strontium metatantalate (P4/mmm)
functional: revTPSS
volume: 13.9 Å³/atom
experiment: SrTa2O6 (Pnma): volume = 13.12 Å³/atom (diffraction)

ZrSc<sub>2</sub>MgO<sub>6</sub> (R3)
functional: HSE06
volume: 11.7 Å³/atom

NbZr<sub>2</sub>ScC<sub>4</sub> (P-1)
functional: PET-OMAD-S (machine-learned potential)
volume: 12.1 Å³/atom

GaInCdGeN<sub>4</sub> (I-4), -1% uniaxial strain along [100]
functional: PBEsol
volume: 13.1 Å³/atom

C<sub>30</sub>H<sub>18</sub> (P2<sub>1</sub>/c), at 6 GPa
functional: PET-OMAD-S+D3(BJ) (machine-learned potential)
volume: 7.2 Å³/atom
experiment: C30H18 (P21/c) at ambient pressure: volume = 9.30 Å³/atom (100 K, diffraction)

Ba<sub>4</sub>PTe<sub>2</sub>Br (I4/mmm)
functional: MS-B86bl
volume: 42.3 Å³/atom

GeAsSe (Pnna), +0.75% biaxial strain in the (001) plane
functional: r2SCAN+D3(BJ)
volume: 25.8 Å³/atom
experiment: unstrained GeAsSe (Pnna): volume = 24.94 Å³/atom (diffraction)

In<sub>2</sub>PdRh (P4/mmm), P4/mmm order with 33% unlike pairs
functional: PBEsol
volume: 16.7 Å³/atom

C<sub>6</sub>H<sub>16</sub>B<sub>2</sub>Cl<sub>4</sub>N<sub>2</sub> (P-1)
functional: rVV10
volume: 9.7 Å³/atom

lead tetraiodide (I-42m)
functional: PBEsol+D3(BJ)
volume: 38.9 Å³/atom

PbSrGe<sub>2</sub>O<sub>6</sub> (Fm-3m)
functional: rVV10
volume: 11.9 Å³/atom

niobium diselenide (Fmm2)
functional: LDA
volume: 21.1 Å³/atom
experiment: NbSe2 (P-6m2): volume = 21.56 Å³/atom (diffraction)

Au<sub>7</sub>Ti<sub>5</sub> (C2/m)
functional: r2SCAN
volume: 16.9 Å³/atom

La<sub>2</sub>PbO<sub>4</sub> (Cmcm)
functional: r2SCAN
volume: 17.9 Å³/atom

Cr5Cu (P4/mmm)
functional: r2SCAN
volume: 11.4 Å³/atom

BiAu<sub>2</sub>Sr<sub>2</sub> (Immm)
functional: HSEsol
volume: 27.7 Å³/atom